SnRb2ClBr5 (I4mm) by HSE -> calculated band-gap energy 2.69 eV
C18H8N4O2 (P2_1/c), at 4 gigapascals by HSE06+D3(BJ) -> calculated band-gap energy 2.04 eV
SnNb3Ge5 (C2), at the lattice parameters of V3SnGe5 by SOGGA11 -> calculated band-gap energy 0.00 eV
Ag2PuCl6 (C2/m) by HSE -> calculated band-gap energy 1.99 eV
AgBC4PN3 (R3m), +2.4% axial strain in the [11-20] direction by vdW-DF3-opt1 -> calculated band-gap energy 3.79 eV
Pt2MgSi2 (Cmcm), at the lattice parameters of MgNi2Si2 by r²SCAN -> calculated band-gap energy 0.00 eV
Ni3Al3Co2 (Pm) by r²SCAN+rVV10 -> calculated band-gap energy 0.00 eV
Br (C2/m) by r²SCAN -> calculated band-gap energy 0.59 eV
ordered Cd0.75Hg0.25S0.5Se0.5 (R3m) by GGA-PBEsol -> calculated band-gap energy 0.15 eV
anti-B-sesquioxide-type Mg3N2 (C2/m) by HSE -> calculated band-gap energy 2.70 eV; vs experimental value: Mg3N2 (Ia-3): band gap 2.8 eV
MnCu2GeS4 (I-42m) by sX-LDA -> calculated band-gap energy 1.86 eV; vs experimental value: MnCu2GeS4 (Pmn21): band gap 1.9 eV
ordered Hf0.5Zr0.25Ti0.25O2 (Pm), +3% axial strain in the [001] direction by r²SCAN -> calculated band-gap energy 3.95 eV
AlNiTlF6 (P312), (0001)-plane biaxial strain: +2.4% by RS-DDH (remark: doubtful: the k-points may have missed a band edge, or a crossing of bands) -> calculated band-gap energy 8.13 eV
ZrPt2Sn (P42/mmc) by HSE -> calculated band-gap energy 0.00 eV
Ti2LuYO7 (C2) by HSE -> calculated band-gap energy 5.57 eV
Tl3SeO3F3 (R3), at the lattice parameters of Tl3TeO3F3 by HSE -> calculated band-gap energy 3.57 eV
ZrSn2PtSe8 (P2/m) by rev-vdW-DF2 -> calculated band-gap energy 0.00 eV
ordered Y2Ga0.5Al0.5N3 (C2/m) by mBEEF -> calculated band-gap energy 1.44 eV
AlCo8NbTi2 (Fmmm), (001)-plane biaxial strain: -1% by HSE -> calculated band-gap energy 0.00 eV
C3H20N4O10 (Fmm2) by DD-r²SCANH -> calculated band-gap energy 9.35 eV
In3GaAs2Sb2 (Pmm2) by HSE -> calculated band-gap energy 0.19 eV
Zn3Ag7 (C2/m), (001)-plane biaxial strain: -1% by GGA-PBEsol -> calculated band-gap energy 0.00 eV
Pt4UB (P6/mmm), (11-20)-plane biaxial strain: +1.5%, cell clamped out of plane by HSE -> calculated band-gap energy 0.00 eV
Hf2N2O (C2/m), +1% biaxial strain in the (001) plane by r²SCAN -> calculated band-gap energy 2.44 eV